Task: estimate the rSCAN result for Sr2ZrOsO6 (space group P4/mmm).
Answer: density of states N(E) averaged over approximately EF ± 0.2 eV 0.156 states/eV per atom, spin polarization near EF -73.83 % and highest spin moment of any atom 1.478 μB

Task: estimate the r2SCAN result for Sn4SeSTe2 (space group P4/mmm).
Answer: volume per atom 29 A^3/atom

Task: estimate the PBE+D3(BJ) result for W3MoSe8 (space group Imm2) (-1% equibiaxial strain in (010)).
Answer: volume per atom 20 A^3/atom

Task: estimate the MACE-MPA-0 (machine-learned potential) result for chalcopyrite MgSiP2 (space group I-42d) (ε_[001] = -0.8%, uniaxial).
Answer: volume per atom 21 A^3/atom
In experiments on unstrained MgSiP2 (I-42d), the volume is 20.65 Å³/atom (diffraction).

Task: estimate the HSE06 result for MgMnF4 (space group Cmmm) (ε_[010] = +1%, uniaxial).
Answer: highest spin moment of any atom 4.650 μB

Q: What does LDA give for MgNiCr4O8 (space group F-43m) (+3.6% equibiaxial strain in (111)) (remark: doubtful)?
A: The density of states N(E) averaged over approximately EF ± 0.4 eV is 0.605 states/eV per atom and the spin polarization near EF is 13.77 %.

Q: What does MACE-MPA-0 (machine-learned potential) give for WCoCuAl (space group P4mm) (+2% uniaxial strain along [100], other dimensions held)?
A: The strain energy Es is 4.893 meV/atom and the uniaxial stress (tension positive) is 5.812 GPa.

Q: What does PET-OMat-S (machine-learned potential) give for In2SbAs (space group P3m1)?
A: The formation enthalpy is -0.2 eV per atom.

Q: What does PBEsol give for LaMnZn2 (space group P4/mmm) (-1.5% biaxial strain in the (001) plane)?
A: The volume per atom is 18 A^3/atom.

Task: estimate the PET-MAD-S 1.6+D3(BJ) (machine-learned potential) result for W3MoS8 (space group Imm2) (ε_[100] = -1.5%, uniaxial).
Answer: strain energy Es 3.234 meV/atom and uniaxial stress (tension positive) -3.761 GPa

Task: estimate the LDA result for LiTiC2O6 (space group R32) (remark: doubtful: it includes the strain energy of another functional's geometry).
Answer: formation enthalpy -2.1 eV per atom

Task: estimate the PET-MAD-S 1.6 (machine-learned potential) result for Cd2TeSe (space group Cm) (-1.5% uniaxial strain along [010]).
Answer: strain energy Es 0.838 meV/atom and uniaxial stress (tension positive) -0.564 GPa